Calculated properties

| formula | symmetry | method | remark | average volume per atom [Å^3/atom] | observed |
|---|---|---|---|---|---|
| Ti3O5(OH)2 | C2/m | DFT (PBEsol) | - | 11.5 | volume = 11.31 Å³/atom (300 K, diffraction) |
| Bi2ZnB2O7 (bismuth zinc oxyborate) | Pba2 | MS2 | - | 12.1 | volume = 12.13 Å³/atom (293 K, diffraction) |
| orthorhombic zinc monoantimonide | - | hybrid DFT (HSE06) | - | 24.7 | volume = 24.41 Å³/atom (diffraction) |
| demicheleite-(Cl) (bismuth sulfochloride) | - | r2SCAN+rVV10 | - | 25.7 | volume = 25.79 Å³/atom (diffraction) |
| Zn3In2S6 | P3m1 | vdW-DF-cx | - | 21.3 | volume = 22.29 Å³/atom (diffraction) |
| antifluorite sodium selenide | - | r2SCAN0 | - | 25.9 | volume = 26.31 Å³/atom (diffraction) |
| CeRu4Sb12 | Im-3 | r2SCAN0 | - | 23.2 | - |
| dwornikite (NiSO4·H2O) | - | PBE+U | - | 10.1 | volume = 9.50 Å³/atom (193 K, diffraction) |
| monoclinic TaNi3 | - | DFT (r2SCAN) | - | 12.0 | TaNi3 (Pmmn): volume = 12.22 Å³/atom (diffraction) |
| wolframite-type magnesium tungstate | - | r2SCAN+D3 | - | 10.8 | volume = 11.00 Å³/atom (diffraction) |
| KGaSnSe4 | I222 | DFT (PBEsol) | - | 30.4 | - |
| PtSe2 | P-3m1 | RPBE | it relaxed far from the starting structure | 32.8 | volume = 20.18 Å³/atom (diffraction) |
| orthorhombic lead bromide | - | r2SCAN+D3 | - | 30.5 | volume = 30.32 Å³/atom (diffraction) |
| columbite manganese niobate | - | HSE06+D3 | D3 may have made this false | 11.5 | volume = 11.73 Å³/atom (diffraction) |
| NaI (sodium iodide) | Fm-3m | DFT (r2SCAN) | - | 33.7 | volume = 33.90 Å³/atom (diffraction) |
| PtS (platinum(II) sulfide) | P42/mmc | vdW-DF-cx | - | 18.5 | volume = 18.36 Å³/atom (diffraction) |
| La2Zr2O7 | Fd-3m | optB88-vdW | - | 14.4 | volume = 14.26 Å³/atom (diffraction) |
| stibnite Sb2S3 | Pnma | r2SCAN-L | - | 26.0 | volume = 24.38 Å³/atom (293 K, diffraction) |
| O'3-sodium nickel oxide | - | DFT (PBE) | - | 10.2 | volume = 9.98 Å³/atom (diffraction) |
| Zn2PN3 | Cmc21 | vdW-DF3-opt2 | - | 10.5 | - |
| BaLa2In2Se7 | Pbam | r2SCAN+rVV10 | - | 27.6 | - |
| Cs5P5Se12 | P-4 | optB88-vdW | - | 33.2 | volume = 33.46 Å³/atom (292 K, diffraction) |
| orthorhombic samarium chromite | - | revTPSS | - | 11.3 | SmCrO3 (Pm-3m): volume = 11.50 Å³/atom (diffraction) |
| AlOCl (aluminum oxychloride) | Pmmn | MS2 | - | 15.8 | volume = 16.71 Å³/atom (diffraction) |